Calculated properties

* Cu<sub>2</sub>OSe in P-4m2, hydrogen-for-oxygen substitution, 25% H-doped, at a (001) biaxial strain of -1.6% (ordered structure's axes): DFT-PBEsol N(E) within ~0.4 eV of E<sub>F</sub> 0.422 states/eV per atom
* (010)-oriented ordered Cd<sub>0.5</sub>Zn<sub>0.5</sub>Se surface in Cm, slab thickness = 6.2 Å: DFT-PBEsol γ<sub>surf</sub> 0.35 J/m2
* wurtzite zinc oxide: optB88-vdW volume 12.1 A^3/atom [experiment: volume 11.80 Å³/atom (diffraction)]
* (0001)-oriented Mo<sub>3</sub>InTe<sub>3</sub> surface in P6<sub>3</sub>/m, slab thickness = 6.9 Å: DFT-PBE mean nearest-neighbor separation 2.787 Å, z<sub>max</sub> − z<sub>min</sub> of the slab's atomic positions 4.809 Å, separation of the closest pair of atoms 2.454 Å
* (100)-oriented TiGeO<sub>4</sub> surface in Pmn2<sub>1</sub>, slab thickness = 8.7 Å: LDA+U calculated band gap 2.06 eV
* (001)-oriented lacunar spinel Mo<sub>4</sub>GaSe<sub>8</sub> surface, slab thickness = 15.2 Å: DFT-r2SCAN calculated band gap 0.00 eV
* (0001)-oriented Zr<sub>3</sub>N<sub>2</sub> surface in R-3c, slab thickness = 5.2 Å: DFT-r2SCAN vacuum work function 4.56 eV
* SiO<sub>2</sub> (silica), thin (001)-oriented layer, slab thickness of about 9 Å: PBEsol+D3(BJ) calculated band gap 3.77 eV
* ordered Ge<sub>0.25</sub>Si<sub>0.75</sub> in R3m, phosphorus-for-germanium substitution, 1 out of 7: GFN1-xTB (tight binding) calculated widest gap in the density of states around E<sub>F</sub> 0.379 eV, calculated energy gap between occupied and unoccupied states 0.000 eV
* NaSn2As2 in R-3m, (11-20) surface, 6.1 Å film: DFT-PBE mean nearest-neighbor separation 2.735 Å, z<sub>max</sub> − z<sub>min</sub> of the slab's atomic positions 4.227 Å, separation of the closest pair of atoms 2.640 Å
* (0001)-oriented beta-silicon nitride surface, slab thickness = 4.4 Å: DFT-HSE06 ionization potential 6.64 eV
* CoCu2 in P-3m1, (0001) surface, 12.7 Å film: WC total magnetic moment per atom 0.53 μ_B/atom
* (100)-oriented ordered Sr<sub>0.5</sub>Ca<sub>0.5</sub>H<sub>2</sub> surface in Pmn2<sub>1</sub>, slab thickness = 3.7 Å: DFT-PBE ionization potential 5.09 eV
* BaMn<sub>2</sub>Sb<sub>2</sub> in I4/mmm: DFT-PBEsol (remark: not the ground state) formation energy per atom -0.24 eV atom⁻¹
* (11-20)-oriented PdAu surface in R-3m, slab thickness = 8.6 Å: DFT-PBE γ<sub>surf</sub> 1.30 J/m2
* (11-20)-oriented wurtzite aluminum phosphide surface, slab thickness = 3.9 Å: DFT-HSE06 calculated band gap 3.02 eV [experiment: bulk AlP (F-43m): band gap 2.45 eV (300 K, indirect)]
* Hf2S in P63/mmc: DFT-PBE formation energy per atom -1.03 eV atom⁻¹
* CaNi2As2 in I4/mmm, (100) surface, 4.1 Å film: DFT-PBE calculated band gap 0.00 eV [experiment: bulk CaNi2As2 (I4/mmm): band gap 0 eV (a metal, no gap)]
* Ga<sub>3</sub>AlIn<sub>2</sub>Sb<sub>6</sub> in Cm: rev-vdW-DF2 (remark: doubtful: the cells may differ in a second way, such as a distortion that only some of them made, so their differences needn't come from the stated change) N(E) within ~0.4 eV of E<sub>F</sub> 0.419 states/eV per atom
* Hf2TiNiSi4 in Pm: DFT (LDA) volume 14.9 A^3/atom
* S-phase MgCuAl<sub>2</sub>: PW91 calculated band gap 0.00 eV
* ordered Ga<sub>0.5</sub>Al<sub>0.5</sub>N in P3m1, neutral aluminum-site vacancy, 36 atoms per supercell: DFT-PBEsol (remark: doubtful: the moment doesn't fit the electron count, so bands are partly filled on this k-mesh) total spin magnetic moment of the cell 0.582 μB, largest atomic spin magnetic moment 0.467 μB
* Ga<sub>3</sub>BiO<sub>7</sub> in R3m: DFT-PBE volume 12.8 A^3/atom
* (100)-oriented orthorhombic platinum silicide surface, slab thickness = 5.7 Å: RPBE vacuum work function 5.08 eV [experiment: PtSi (Pnma): work function 4.97 eV]